Simulation summary

| Compound | Space group | Case | Method | Average volume per atom [Å^3/atom] | experiment |
|---|---|---|---|---|---|
| tetragonal LuZr3 | P4/mmm | - | vdW-DF-cx | 23.5 | - |
| SrZn2O3 | Immm | - | SevenNet-0 (machine-learned potential) | 12.8 | - |
| Ga4PAsSb2 | R3m | at 3 GPa | r²SCAN | 24.0 | - |
| tetragonal TaPd2Cu | I4/mmm | - | r²SCAN | 14.5 | - |
| Ti3Cu2 | I4/mmm | at 8 GPa | HSE03 | 14.1 | - |
| tetragonal YNi2Si2 | I4/mmm | (110) in-plane biaxial strain of +2% | rev-vdW-DF2 | 15.2 | unstrained YNi2Si2 (I4/mmm): volume = 14.97 Å³/atom (diffraction) |
| tetragonal La2InGe | P4/mmm | - | r²SCAN | 28.3 | - |
| orthorhombic MgZn5GeO8 | Immm | - | LDA | 9.9 | - |